Computed values

1. tetragonal Pd1 Pt1 (P4/mmm), lattice fixed to that of NiPt: PBE lowest Γ-point phonon frequency excluding acoustic modes (imaginary reported as negative) 203.8 cm^-1
2. monoclinic Ge2 O8 Si1 Sn1 (C2/m): PBE theoretical lowest direct bandgap 1.884 eV
3. Sn2S3Se, sheet: r2SCAN+rVV10 harmonic average of the effective mass of holes over crystal directions 0.476 m_e
4. monoclinic Hf2 La1 O7 Sc1 (C2/c), C2 atomic arrangement with 33% mixed pairs: PBEsol formation energy per atom -3.48 eV per atom
5. rhombohedral ordered InP0.5Sb0.5 (R-3m): PBEsol N(E) within ~0.2 eV of EF 0.492 states/eV per atom, Fermi velocity averaged over the Fermi surface 7.872 10⁵ m/s
6. MgCdZnO3 (P3m1), +3% uniaxial strain along [0001]: PBE+D3 (remark: without LO-TO splitting) highest Γ-point phonon frequency 578 cm^-1
7. tetragonal Au3 Mn2 Ni3 (P-4m2): MACE-MPA-0 (machine-learned potential) (remark: without LO-TO splitting) highest Γ-point phonon frequency 228 cm^-1
8. rhombohedral Pb1 Se2 Zn1 (R-3m), biaxial ε∥ = -3.6%, (0001) plane: PBEsol volume per atom 22.1 Å³/atom
9. tetragonal Ga2 Ir1 Mn1 (P4/mmm): MS2 N(E) within ~0.2 eV of EF 0.359 states/eV per atom, Fermi velocity averaged over the Fermi surface 5.989 10⁵ m/s, spin polarization P close to the Fermi level -16.31 %, max. atomic spin moment ms 2.524 μB
10. rhombohedral Bi2 Cd1 Hf1 (R-3m): PBE N(E) within ~0.2 eV of EF 0.401 states/eV per atom, Fermi velocity averaged over the Fermi surface 7.243 10⁵ m/s
11. RbO (P-62m): PBEsol lowest Γ-point phonon frequency excluding acoustic modes (imaginary reported as negative) 63.80 cm^-1, average high-frequency dielectric constant 2.845, mean long-wavelength refractive index 1.687, birefringence (ne − no) 0.052
12. trigonal C2 Si1 Ti1 (P3m1), biaxial ε∥ = +1.5%, (0001) plane: HSE06 theoretical lowest direct bandgap 2.257 eV
13. tetragonal Mg1 O4 Sn3 (P4mm): MACE-MPA-0+D3(BJ) (machine-learned potential) Hill shear modulus 18.24 GPa, E_VRH 48.59 GPa, c11 102.6 GPa, c12 85.10 GPa, c13 26.38 GPa, c33 41.10 GPa
14. rocksalt MgTe: PBE+D3(BJ) volume per atom 25.4 Å³/atom [lab value: MgTe (P63mc): volume = 32.42 Å³/atom (diffraction)]
15. cubic Br3 Rb1 Sn1 (Pm-3m), biaxial ε∥ = -0.5%, (111) plane: PBE harmonic average of the effective mass of holes over crystal directions 0.061 m_e, energy difference ΔE with respect to the unstrained lattice 0.096 meV per atom, direction-averaged in-plane stress σip (positive for tension) -0.097 GPa
16. cubic ordered Sn0.5Ge0.5 (F-43m): PBE (remark: doubtful) N(E) within ~0.2 eV of EF 0.058 states/eV per atom
17. rhombohedral C1 Ge1 Si2 (R3m): PET-OMat-S (machine-learned potential) volume per atom 15.3 Å³/atom
18. TiCoGa5 (P4/mmm), +2% uniaxial strain along [001]: PET-OMAD-S (machine-learned potential) energy difference ΔE with respect to the unstrained lattice 1.809 meV per atom, uniaxial tensile stress (negative in compression) 1.930 GPa
19. monoclinic As2 Cl2 Ge1 Si1 (C2): PBE+D3 (remark: doubtful) harmonic average of the effective mass of holes over crystal directions 0.810 m_e
20. trigonal La1 O3 Sc1 (P3m1): rSCAN (remark: doubtful: it includes the strain energy of another functional's geometry) formation energy per atom -3.66 eV per atom
21. tetragonal Ge3 Si2 Sn1 (I-4m2): PBE0 theoretical bandgap energy 1.45 eV
22. CuSbSeTe (P3m1): PBE formation energy per atom -0.04 eV per atom
23. monoclinic Mo1 Si4 Zr3 (Pm), lattice fixed to that of Ti3MoSi4: PBE theoretical bandgap energy 0.00 eV
24. VCoSi (F-43m): PBE (remark: without LO-TO splitting) highest Γ-point phonon frequency 360 cm^-1
25. β-tridymite SiO2, biaxial ε∥ = +0.8%, (10-10) plane: PBE volume per atom 17.7 Å³/atom [lab value: unstrained SiO2 (P63/mmc): volume = 15.23 Å³/atom (diffraction)]
26. Cu2GaAlO4 (P-3m1), +2% biaxial strain in the (0001) plane, other dimensions held: PBEsol electron effective mass m* 0.52 m_e
27. monoclinic Al2 Ga2 P3 Sb1 (Pm): GW (G0W0@PBE) theoretical bandgap energy 1.15 eV
28. trigonal Al3 Cu2 (P-3m1), biaxial ε∥ = -1.6%, (0001) plane: EAM (force field) energy difference ΔE with respect to the unstrained lattice 3.603 meV per atom, direction-averaged in-plane stress σip (positive for tension) -2.280 GPa
29. Ca2SbCl (P3m1): PET-OMat-S (machine-learned potential) lowest Γ-point phonon frequency excluding acoustic modes (imaginary reported as negative) 62.04 cm^-1
30. rhodochrosite (MnCO3): SCAN (remark: not the ground state) magnetic moment 1.00 Bohr magnetons per atom
31. trigonal As1 B4 N3 (P3m1): GFN1-xTB (tight binding) volume per atom 7.7 Å³/atom
32. CaZnO2 (P3m1), -4.5% biaxial strain in the (11-20) plane: MACE-MPA-0 (machine-learned potential) volume per atom 14.7 Å³/atom